DFT results

| Crystal | Space group | Case | Theory | Shear modulus [GPa] | Young's modulus [GPa] | measured |
|---|---|---|---|---|---|---|
| YGaAl | P63/mmc, #194 | - | r²SCAN | 48 | 118 | - |
| BiZr3Te2 | P-62m | - | r²SCAN | 62 | 153 | - |
| Na4CoGa3O8 | R-3m, #166 | - | r2SCAN+rVV10 | 105 | 259 | - |
| Be2B2O5 | Pna21, #33 | - | r²SCAN | 163 | 387 | - |
| Nb3Tc4Ga2 | I4/mmm, #139 | - | PBEsol | 111 | 287 | - |
| Sc3P2S | P63/mmc, #194 | - | r²SCAN | 70 | 171 | - |
| Co4Si3O12 | I-42d, #122 | - | r²SCAN | 121 | 308 | - |
| TiV4C4 | C2/m, #12 | - | PBEsol | 173 | 418 | - |
| BePO2N | Cc | - | r²SCAN | 94 | 217 | - |
| AgHgInS3 | C2221 | - | r2SCAN+rVV10 | 14 | 38 | - |
| Co3Ru | P-6m2, #187 | - | r²SCAN | 115 | 297 | - |
| Tl4BaS7 | Pmn21, #31 | - | r²SCAN | 6 | 17 | - |
| FePtSb6 | C2/m, #12 | - | r²SCAN | 63 | 154 | - |
| YAu2Be2 | P4/nmm | - | PBEsol | 29 | 80 | - |
| Cs2RbCa2VMo2O12 | C2/c | - | r²SCAN | 24 | 61 | - |
| ZnCoS2 | I-42d | - | r2SCAN+rVV10 | 35 | 91 | - |
| ordered Ta0.75Nb0.25C | R-3m, #166 | - | r²SCAN | 228 | 556 | - |
| Sc3Pd7Au2 | P4/mmm | - | r2SCAN+rVV10 | 79 | 205 | - |
| orthorhombic MgSiN2 | - | - | r²SCAN | 114 | 284 | shear modulus 113 GPa (powder), Young's modulus 281 GPa (ceramic) |
| Zr3N12Te4 | P4/nbm | no spin | r²SCAN | 70.1 | 183 | - |
| Ni2Ge3O8 | R-3m, #166 | - | r2SCAN+U | 82 | 203 | - |
| TiV2B4 | Immm, #71 | - | r²SCAN | 252 | 580 | - |
| CrAlB | Cmcm, #63 | - | r²SCAN | 160 | 380 | - |
| Fe4O3F5 | Cmcm, #63 | - | r2SCAN+U | 58 | 155 | - |